Compound, Space group, Case, Functional, Remark, Result, lab value
HP3-SiS2, -, -, GW (G0W0 from PBE), -, calculated minimum direct band gap 4.762 eV, -
ScInAlN3 (scandium indium aluminum nitride), "I4mm, No. 107", -, GW (G0W0 from PBE), -, calculated minimum direct band gap 2.094 eV, -
ZnBeSTe, "Cm, No. 8", -, DFT-PBEsol, -, average volume per atom 20.3 Å^3/atom, -
MgCdZnO3, Cm, -, HSE06@PBE, -, calculated energy gap 2.30 eV, -
MoW2Ge2Si4, "Cm, No. 8", under uniaxial strain of -4.5% in the [010] direction, DFT-PBEsol, -, average volume per atom 13.5 Å^3/atom, -
Li2F3 (lithium fluoride), "R-3c, No. 167", -, DFT (r2SCAN), doubtful: it includes the strain energy of another functional's geometry, formation energy from the elements -2.32 eV per atom, -
layered alpha-AlLiO2, -, under uniaxial strain of -0.5% in the [0001] direction, PET-OMat-S (machine-learned potential), -, E_strain 0.159 meV per atom; uniaxial tensile stress (negative in compression) -1.212 GPa, -
HfZrVS6 (hafnium zirconium vanadium sulfide), "P3m1, No. 156", -, PBE+D3(BJ), -, net magnetic moment μ 0.11 Bohr magnetons per atom, -
Zr2MnP2 (zirconium manganese phosphide), "P63/mmc, No. 194", -, DFT-PBE, -, average volume per atom 16.2 Å^3/atom, -
WMnB8 (tungsten manganese boride), "P2/m, No. 10", -, LAK, -, net magnetic moment μ 0.07 Bohr magnetons per atom, -
Mo2Al, Fm-3m, -, WC, -, average volume per atom 17.2 Å^3/atom, -
Ta3Ti2C5 (tantalum titanium carbide), "C2/m, No. 12", under uniaxial strain of +1.5% in the [010] direction, DFT (r2SCAN), -, calculated energy gap 0.00 eV, -
L21 SnNi2Ti, -, -, DFT-PBEsol, -, density of electronic states g(E) within roughly 0.2 eV on either side of the Fermi level 0.647 states/eV per atom; mean Fermi speed 3.093 10⁵ m/s, -
PbGe2 (lead germanide), "P-6m2, No. 187", -, PET-MAD-S 1.6 (machine-learned potential), -, wavenumber of the lowest-lying optical phonon at the Brillouin zone centre (negative if imaginary) 21.44 1/cm, -
CuZnCl4 (copper zinc chloride), "P-4m2, No. 115", -, PBE+D3(BJ), -, formation energy from the elements -0.84 eV per atom, -
cubic TaNaO3, -, [110]–[001] shear strain: +4.5%, DFT (LDA), doubtful, orientationally averaged effective hole mass (harmonic average) 1.610 m_0, -
PtNiSi2 (platinum nickel silicide), "Pmc21, No. 26", -, PET-OMat-S (machine-learned potential), -, average volume per atom 13.7 Å^3/atom, -
ordered AlP0.375As0.625, "Amm2, No. 38", -, DFT (LDA), -, formation energy from the elements -0.55 eV per atom, -
cubic BaTiO3, Pm-3m, +0.8% biaxial strain in the (001) plane, DFT-PBE, -, E_strain 1.297 meV per atom; mean in-plane stress (negative in compression) 2.397 GPa, -
Hf3N2O3, "Cmcm, No. 63", under uniaxial strain of -0.75% in the [100] direction, DFT-PBEsol, -, unit cell dimension a 3.992 Å; b lattice parameter 10.51 Å; c lattice constant 10.51 Å; density ρ 9.208 g/cm^3; ⟨d_NN⟩ 2.080 Å; smallest first-neighbour distance of oxygen 2.062 Å, -
Mg2SiO4, Fd-3m, -1.6% uniaxial strain along [110], DFT (LDA), -, average volume per atom 9.1 Å^3/atom, unstrained Mg2SiO4 (Fd-3m): volume 9.36 Å³/atom (diffraction)
ordered ZnS0.5Se0.5, "R3m, No. 160", -, DFT-PBEsol, -, average volume per atom 20.7 Å^3/atom, -
Si6C5Ge, "Cm, No. 8", +2.4% isotropic strain within the (001) plane, PBE+rVV10L, -, density of electronic states g(E) within roughly 0.4 eV on either side of the Fermi level 0.077 states/eV per atom, -
tetragonal TiPbO3, "P4mm, No. 99", under uniaxial strain of -1.5% in the [001] direction, DFT-PBE, -, unit cell dimension a 3.853 Å; c lattice constant 4.689 Å; density ρ 7.230 g/cm^3; ⟨d_NN⟩ 1.994 Å; smallest first-neighbour distance of titanium 1.748 Å; d_max from Ti to its first coordination shell 1.748 Å, "unstrained TiPbO3 (macedonite, tetragonal perovskite, P4mm): density 7.82 g/cm³; unstrained TiPbO3 (tetragonal perovskite, P4mm): a = 3.9 Å (ceramic, 300 K, powder XRD)"
ordered Ga0.5Al0.5N, "P3m1, No. 156", -2% isotropic strain within the (0001) plane, PET-OMAD-S+D3(BJ) (machine-learned potential), -, E_strain 12.17 meV per atom; mean in-plane stress (negative in compression) -9.366 GPa, -
zinc-blende ScN, F-43m, -, WC, -, shear sound speed (polycrystalline) 3.578 km/s; elastic-constant Debye temperature T_D 496.1 K, ScN (Fm-3m): Debye temperature 721 K
Tl, P63/mmc, -, revPBE, -, elastic tensor component C13 16.46 GPa; elastic tensor component C33 39.29 GPa; elastic tensor component C44 7.16 GPa; ν_H 0.398; v_L (polycrystal) 1.651 km/s; shear sound speed (polycrystalline) 0.681 km/s, "C13 29 GPa (single crystal, 300 K), C33 52.8 GPa (single crystal, 300 K), C44 7.26 GPa (single crystal, 300 K, ultrasonic pulse-echo), Poisson's ratio 0.45 (α-Tl, hcp), longitudinal speed of sound 1630 m/s, or 1.63 km/s (293 K), transverse speed of sound 480 m/s"
CsGeI2Br, "P4/mmm, No. 123", -, r²SCAN+D3(BJ), -, average volume per atom 38.8 Å^3/atom, -
SnGeSi2O8, "P3, No. 143", -, DFT-PBE, -, average volume per atom 18.3 Å^3/atom, -
ordered KCl0.5Br0.5, "R-3m, No. 166", under uniaxial strain of +1.5% in the [11-20] direction, HSE06@PBE, -, calculated energy gap 5.59 eV, -
Mn-Cu compound MnCu, "R-3m, No. 166", -, DFT-PBEsol, doubtful, formation energy from the elements 0.28 eV per atom, -
Eu3Au7B2 (europium gold boride), "P63/mmc, No. 194", -, PBE+U, -, net magnetic moment μ 1.79 Bohr magnetons per atom, -